Computed values

[PBE] TiMoCoAu [#99]: density of states within about 0.2 eV of the Fermi level = 1.019 states/eV per atom, mean Fermi velocity = 2.637 10⁵ m/s
[r2SCAN] barium metagermanate(001) surface [#19], 19.3 Å slab: mean distance to the nearest neighbour = 1.925 Å, distance between the film's outermost nuclei = 17.21 Å, shortest distance between two atoms = 1.710 Å
[PBEsol] MgFe2SnO6 [R3], Na substituting for Mg, 1 in 4: calculated widest gap near the Fermi level = 0.352 eV, calculated gap between filled and empty levels = 0.000 eV
[LDA] CuGaAl4O8 [#216], neutral vacancy on the O sublattice (next to 3 Al and 1 Ga), 28-atom supercell, elemental reference states: formation energy = 6.11 eV
[r2SCAN] B2 potassium bromide, Te at the Br position, sublattice concentration 1/16: lattice constant a = 4.001 Å, mean distance from the doped site to its 8 nearest neighbours = 3.553 Å, change in volume per atom = 1.987 %
[r2SCAN] ferroselite (iron diselenide): density = 7.193 g/cm³, mean distance to the nearest neighbour = 2.361 Å, lattice constant a = 4.783 Å, lattice constant b = 5.759 Å, lattice constant c = 3.583 Å, mean distance from Se to its 3 nearest neighbours = 2.372 Å; vs experiment: density 7.21 g/cm³ (ferroselite), a = 4.8, b = 5.782, c = 3.583 Å (diffraction, on the paper's own axes)
[revPBE+D3(BJ)] CuPt-ordered GaAlAs2(11-20) surface, 6.0 Å slab: ionization energy = 5.11 eV
[r2SCAN] wolframite-type scandium orthotantalate(010) surface, 5.7 Å slab: surface energy = 1.01 J/m²
[PBE+D3] trigonal Se [P3221], neutral H interstitial, 27-atom cell: calculated gap between filled and empty levels = 0.000 eV
[PBEsol] orthorhombic magnesium silicon nitride: calculated smallest direct gap = 4.484 eV; vs experiment: MgSiN2 (Pna21): smallest direct gap 6.35 eV (film, optical transmittance)
[PBE] zinc-blende indium(III) nitride(110) surface, 5.4 Å slab: surface energy = 1.31 J/m²
[PET-OMAD-S (machine-learned potential)] Cu4SbAs [#99], neutral vacancy on the Sb sublattice, 24-atom supercell, elemental reference states: formation energy = 1.50 eV
[PBE+D3(BJ)] InGaSe2 [#160], neutral vacancy on the In sublattice, 28-site supercell: mean outward shift of the defect site's first shell of neighbours = -0.087 Å, largest shift of a host atom = 0.635 Å
[r2SCAN] Ru2Pt(010) surface [#71], 7.6 Å slab: calculated band gap = 0.00 eV
[HSE06] Si3H, two-dimensional crystal: calculated band gap = 1.79 eV
[PBEsol] Ti3Co3Ge2Si [#143], Ga at the Ge position (next to 6 Co and 3 Ti), sublattice concentration 1/6: density of states within about 0.4 eV of the Fermi level = 0.746 states/eV per atom
[PBEsol] Mo3TlTe3 [P63/m], neutral C interstitial, 28-atom cell: largest shift of a host atom = 0.135 Å
[LDA] PdPt3SiGe3 [I4mm]: density of states within about 0.4 eV of the Fermi level = 0.215 states/eV per atom
[SevenNet-0 (machine-learned potential)] W2Cr5 [#12]: volume = 13.1 Å³ per atom
[PBEsol] Pd2Ga(001) surface [#62], 7.8 Å slab: density of states within about 0.2 eV of the Fermi level = 0.332 states/eV per atom
[PBE] wolframite-type MgWO4 [P2/c]: volume = 11.3 Å³ per atom; vs experiment: volume 11.00 Å³/atom (diffraction)
[HSE06@PBE] AlGaO3(0001) surface [#148], 17.7 Å slab: electron affinity = 2.34 eV
[PW91] Au3Cd2 [#12]: density of states within about 0.2 eV of the Fermi level = 0.268 states/eV per atom
[PBEsol] wurtzite aluminium phosphide(11-20) surface, 9.7 Å slab: electron affinity = 4.01 eV